Computed values

According to hybrid DFT (HSE06), tetragonal Ag2ZnSiTe4 in I-4 has a calculated minimum direct energy gap of 1.556 eV and a hole effective mass (harmonic mean over directions) of 0.271 m_0.
According to DFT (LDA), Zr3C2N in P-3m1 (remark: doubtful: it includes the strain energy of another functional's geometry) has a ΔH_f of -1.40 eV per atom.
At the DFT-PBEsol level, AgAlS2 in R-3m (-1.2% uniaxial strain along [1-100]) shows a volume per atom of 19.1 Å³/atom. In experiments on unstrained AgAlS2 (P3m1), the volume is 18.14 Å³/atom (diffraction).
At the DFT-PBEsol level, hexagonal CsNdS2 in P6_3/mmc (+3% biaxial strain in the (0001) plane) shows a volume per atom of 30.8 Å³/atom.
According to r2SCAN+SOC, trigonal HfCrSi2C4 in P3m1 has a calculated electronic band gap of 0.28 eV.
According to DFT (LDA), rhombohedral ordered Mg0.5Cd0.5O in R3m has a ΔH_f of -1.87 eV per atom.
According to r2SCAN+rVV10, monoclinic NiPtAu2 in P2/m has a total magnetic moment per atom of 0.26 Bohr magnetons per atom.
According to PBEsol+D3, orthorhombic calcium peroxide in Cmcm has a ΔH_f of -2.18 eV per atom. Measurements on CaO2 (I4/mmm) find a formation enthalpy of -659.4 kJ/mol, or -2.278 eV/atom (298 K).
According to DFT-PBEsol, orthorhombic silicon carbide in Imm2 (+0.75% biaxial strain in the (010) plane) has a unit-cell parameter a of 3.108 angstrom, a b lattice parameter of 9.322 angstrom, a unit-cell parameter c of 4.535 angstrom, a crystallographic density D_x of 3.041 g/cc, a ⟨d_NN⟩ of 1.757 angstrom and a shortest bond length from Si to its first coordination sphere of 1.912 angstrom. In the lab, unstrained SiC (mixed 4H and 6H, P63mc) shows a density of 3.21 g/cm³ (ceramic, sintered with 1.5 wt% C added, about 0.6 wt% O in powder).
At the PET-OMat-S (machine-learned potential) level, gamma-triphosphorus pentanitride (at 4 GPa) shows an average κ_L at 300 K of 80.12 W/m·K and an average κ_L at 300 K (isotopically pure) of 80.29 W/m·K.
According to hybrid DFT (HSE06), CaRu3SnGe in P-6m2 (remark: doubtful) has an elastic stiffness c44 of 84.06 GPa, a Poisson's ratio (Voigt–Reuss–Hill average) of 0.287, a polycrystalline longitudinal sound velocity of 5.299 km s⁻¹, an aggregate shear-wave velocity V_S of 2.895 km s⁻¹ and an elastic-constant Debye temperature T_D of 362.8 K.
According to DFT (r2SCAN), AgLi2LaP2 in P-3m1 (-3% uniaxial strain along [0001]) has an energy relative to the unstrained structure of 6.335 meV atom⁻¹ and a uniaxial stress (tension positive) of -3.732 GPa.
According to DFT (r2SCAN), tetragonal KNaMg2As2 in P4mm has a unit-cell parameter a of 4.474 angstrom, a unit-cell parameter c of 7.485 angstrom, a crystallographic density D_x of 2.887 g/cc and a ⟨d_NN⟩ of 2.895 angstrom.
At the optB88-vdW level, monoclinic NbAg2Au2 in Cm shows an electronic DOS in a window of about ±0.4 eV centered on the Fermi energy of 0.762 states/eV per atom.
At the DFT-PBEsol level, rhombohedral ZnLaAg2 in R-3m (remark: without LO-TO splitting) shows a highest optical phonon frequency at Γ of 162 cm^-1.
At the DFT (r2SCAN) level, Ca3V2O8 in C2/m shows a volume per atom of 12.9 Å³/atom.
According to PET-MAD-S 1.6+D3(BJ) (machine-learned potential), rhombohedral Sr3W2O9 in R-3m has a lowest zone-center optical phonon frequency (negative if imaginary) of -80.07 cm^-1.
According to optB88-vdW, L10 iron platinum has an electronic DOS in a window of about ±0.4 eV centered on the Fermi energy of 0.819 states/eV per atom, a spin polarization near the Fermi level of -26.88 % and a max. atomic spin moment m_s of 2.793 μB. Experimentally, it has an ordered moment of 2.8 μB (for Fe, by neutron diffraction, on a bulk sample).
At the DFT (r2SCAN) level, monoclinic LuInSb2O8 in Cm shows a static relative permittivity of 10.9.
According to r2SCAN+D3(BJ), NSe in C2/c (at 0.5 GPa) has a calculated electronic band gap of 2.04 eV.
At the PET-OMat-S (machine-learned potential) level, tetragonal ordered Sn0.375Ge0.625 in I-42m shows an ω_max(Γ) of the simulation cell of 167.3 cm^-1.
According to DFT (r2SCAN), trigonal TiZr3Mo2C3 in P3m1 has a volume per atom of 14.8 Å³/atom.
According to DFT-PBEsol, GdIrSi3 in I4mm has a total magnetic moment per atom of 1.38 Bohr magnetons per atom.
At the DFT (r2SCAN) level, cubic NbW in Fd-3m (-2% uniaxial strain along [001]) shows a crystallographic density D_x of 13.83 g/cc, a ⟨d_NN⟩ of 2.785 angstrom, a shortest bond length from W to its first coordination sphere of 2.785 angstrom, a longest W bond length in the first coordination shell of 2.785 angstrom and a mean lateral strain ε_lat of 0.627 %.